Calculated properties

ZrSSe (space group P-3m1)
functional: r2SCAN+D3(BJ)
density: 4.643 g/cm³
mean distance to the nearest neighbour: 2.604 Å
lattice constant a: 3.728 Å
lattice constant c: 12.02 Å
mean distance from the Zr site to its 6 nearest neighbours: 2.626 Å

NaPS2 (space group C2/c)
functional: PBEsol
density: 2.331 g/cm³
mean distance to the nearest neighbour: 2.304 Å
lattice constant a: 7.681 Å
lattice constant b: 8.244 Å
lattice constant c: 6.179 Å
β of the conventional cell: 120.7 °

MgAs2 (space group I4122)
functional: r2SCAN
density: 3.983 g/cm³
mean distance to the nearest neighbour: 2.528 Å
lattice constant a: 7.943 Å
lattice constant c: 4.603 Å
mean distance from the Mg site to its 4 nearest neighbours: 2.669 Å

ZnAlAsTe (space group R3m)
functional: r2SCAN
density: 4.799 g/cm³
mean distance to the nearest neighbour: 2.491 Å
lattice constant a: 4.144 Å
lattice constant c: 20.58 Å
mean distance from the As site to its 4 nearest neighbours: 2.479 Å

CsRb2InCl6 (space group R3)
functional: HSE06
density: 2.828 g/cm³
mean distance to the nearest neighbour: 2.773 Å
lattice constant a: 7.967 Å
lattice constant c: 20.23 Å
mean distance from the Rb site to its 6 nearest neighbours: 3.379 Å

TaRu2 (space group Cmmm)
functional: r2SCAN
density: 14.18 g/cm³
mean distance to the nearest neighbour: 2.687 Å
lattice constant a: 3.913 Å
lattice constant b: 12.12 Å
lattice constant c: 3.783 Å
mean distance from the Ru site to its 12 nearest neighbours: 2.757 Å

Hf2NbTiN2 (space group Amm2)
functional: r2SCAN
density: 10.29 g/cm³
mean distance to the nearest neighbour: 2.131 Å
lattice constant a: 3.163 Å
lattice constant b: 7.531 Å
lattice constant c: 7.124 Å
mean distance from the Nb site to its 3 nearest neighbours: 2.191 Å

RhCuAl4 (space group R-3m)
functional: r2SCAN
density: 4.694 g/cm³
mean distance to the nearest neighbour: 2.502 Å
lattice constant a: 4.073 Å
lattice constant c: 20.27 Å
mean distance from the Rh site to its 8 nearest neighbours: 2.513 Å

BaMoS4 (space group I41/a)
functional: r2SCAN
density: 3.496 g/cm³
mean distance to the nearest neighbour: 2.364 Å
lattice constant a: 6.484 Å
lattice constant c: 16.34 Å
mean distance from the S site to its first shell of neighbours: 2.188 Å

Cs2PdI6 (space group Fm-3m)
functional: r2SCAN
density: 4.922 g/cm³
mean distance to the nearest neighbour: 3.016 Å
lattice constant a: 11.52 Å
mean distance from the I site to its first shell of neighbours: 2.713 Å
measured: a = 11.332 Å (single crystal, single-crystal X-ray diffraction)

ScSbSe3 (space group P21/m)
functional: PBEsol
density: 5.057 g/cm³
mean distance to the nearest neighbour: 2.677 Å
lattice constant a: 6.603 Å
lattice constant b: 3.898 Å
lattice constant c: 10.58 Å
β of the conventional cell: 103.3 °

ZnCd3S4 (space group Pm-3m)
functional: r2SCAN
density: 5.678 g/cm³
mean distance to the nearest neighbour: 2.687 Å
lattice constant a: 5.374 Å
mean distance from Cd to its 6 nearest neighbours: 2.687 Å
mean distance from Zn to its 6 nearest neighbours: 2.687 Å

VTa (space group Cmmm)
functional: r2SCAN
density: 12.16 g/cm³
mean distance to the nearest neighbour: 2.684 Å
lattice constant a: 3.202 Å
lattice constant b: 4.590 Å
lattice constant c: 4.308 Å
mean distance from the Ta site to its 8 nearest neighbours: 2.741 Å

MgScAlHfN4 (space group P2/m)
functional: r2SCAN
density: 6.582 g/cm³
mean distance to the nearest neighbour: 2.143 Å
lattice constant a: 5.253 Å
lattice constant b: 3.133 Å
lattice constant c: 5.355 Å
β of the conventional cell: 108.8 °

Cu2Hg2Ga2TeS5 (space group P1)
functional: r2SCAN
density: 5.949 g/cm³
mean distance to the nearest neighbour: 2.348 Å
lattice constant a: 6.860 Å
lattice constant b: 6.898 Å
lattice constant c: 6.944 Å
mean distance from the Ga site to its 4 nearest neighbours: 2.366 Å

Ca2Pd3Al (space group R-3m)
functional: r2SCAN
density: 6.260 g/cm³
mean distance to the nearest neighbour: 2.738 Å
lattice constant a: 5.664 Å
lattice constant c: 12.21 Å
mean distance from the Al site to its 6 nearest neighbours: 2.611 Å

InAlGa2Sb4 (space group I-4)
functional: r2SCAN
density: 5.233 g/cm³
mean distance to the nearest neighbour: 2.680 Å
lattice constant a: 6.253 Å
lattice constant c: 12.47 Å
mean distance from Al to its 4 nearest neighbours: 2.686 Å
mean distance from Ga to its 4 nearest neighbours: 2.663 Å

Ca3Ag2Al (space group Cmmm)
functional: r2SCAN
density: 3.976 g/cm³
mean distance to the nearest neighbour: 3.160 Å
lattice constant a: 5.273 Å
lattice constant b: 15.78 Å
lattice constant c: 3.643 Å
mean distance from the Al site to its 8 nearest neighbours: 3.217 Å

Sc3Y2N5 (space group I4/mmm)
functional: PBEsol
density: 5.070 g/cm³
mean distance to the nearest neighbour: 2.259 Å
lattice constant a: 3.292 Å
lattice constant c: 23.14 Å
mean distance from the Y site to its 6 nearest neighbours: 2.338 Å

Hf2TaCu (space group P4/mmm)
functional: r2SCAN
density: 13.48 g/cm³
mean distance to the nearest neighbour: 2.867 Å
lattice constant a: 3.134 Å
lattice constant c: 7.544 Å
mean distance from the Cu site to its 8 nearest neighbours: 2.822 Å

In3B4P4As3 (space group R3m)
functional: r2SCAN
density: 4.851 g/cm³
mean distance to the nearest neighbour: 2.179 Å
lattice constant a: 3.427 Å
lattice constant c: 74.33 Å
mean distance from the B site to its 4 nearest neighbours: 2.065 Å

ZrTe (space group P4/nmm)
functional: PBEsol
density: 7.621 g/cm³
mean distance to the nearest neighbour: 2.910 Å
lattice constant a: 3.758 Å
lattice constant c: 6.753 Å
mean distance from the Te site to its 6 nearest neighbours: 3.057 Å

Na4BaBi2 (space group R-3m)
functional: HSE06
density: 4.630 g/cm³
mean distance to the nearest neighbour: 3.250 Å
lattice constant a: 5.385 Å
lattice constant c: 27.73 Å
mean distance from the Bi site to its 10 nearest neighbours: 3.455 Å

YGaN2 (space group R3m)
functional: r2SCAN
density: 5.269 g/cm³
mean distance to the nearest neighbour: 2.048 Å
lattice constant a: 3.445 Å
lattice constant c: 34.35 Å
mean distance from the Y site to its 4 nearest neighbours: 2.213 Å

TiSeTe (space group F-43m)
functional: r2SCAN
density: 5.447 g/cm³
mean distance to the nearest neighbour: 2.635 Å
lattice constant a: 10.75 Å
mean distance from the Ti site to its 6 nearest neighbours: 2.673 Å
measured: TiSeTe (CdI2 type, P-3m1): density = 5.79 g/cm³ (X-ray diffraction)

W3Cu (space group Pm-3n)
functional: r2SCAN
density: 17.12 g/cm³
mean distance to the nearest neighbour: 2.534 Å
lattice constant a: 4.923 Å
mean distance from the Cu site to its 12 nearest neighbours: 2.752 Å

ZrSnS4 (space group P3m1), 1 + 1 superlattice
functional: r2SCAN+D3(BJ)
density: 4.075 g/cm³
mean distance to the nearest neighbour: 2.566 Å
lattice constant a: 3.665 Å
lattice constant c: 11.85 Å
mean distance from Sn to its 6 nearest neighbours: 2.570 Å
mean distance from Zr to its 6 nearest neighbours: 2.561 Å

HfPdSi (space group C2/m)
functional: r2SCAN
density: 10.77 g/cm³
mean distance to the nearest neighbour: 2.498 Å
lattice constant a: 9.642 Å
lattice constant b: 3.804 Å
lattice constant c: 6.553 Å
β of the conventional cell: 126.6 °

Sn3STe5 (space group P3m1)
functional: rVV10
density: 6.123 g/cm³
mean distance to the nearest neighbour: 3.035 Å
lattice constant a: 4.352 Å
lattice constant c: 16.97 Å
mean distance from the Sn site to its first shell of neighbours: 3.047 Å

Al2AsSb (space group P-4m2)
functional: PBEsol
density: 4.000 g/cm³
mean distance to the nearest neighbour: 2.535 Å
lattice constant a: 4.190 Å
lattice constant c: 5.926 Å
mean distance from the Al site to its 4 nearest neighbours: 2.568 Å

Ti3Mn3IrRh2Sn3 (space group Imm2)
functional: r2SCAN
density: 9.965 g/cm³
mean distance to the nearest neighbour: 2.661 Å
lattice constant a: 4.370 Å
lattice constant b: 13.11 Å
lattice constant c: 6.180 Å
mean distance from Rh to its 8 nearest neighbours: 2.674 Å

Mg2Zn3HgO6 (space group C2)
functional: HSE06
density: 7.179 g/cm³
mean distance to the nearest neighbour: 2.072 Å
lattice constant a: 5.361 Å
lattice constant b: 9.295 Å
lattice constant c: 5.355 Å
β of the conventional cell: 110.2 °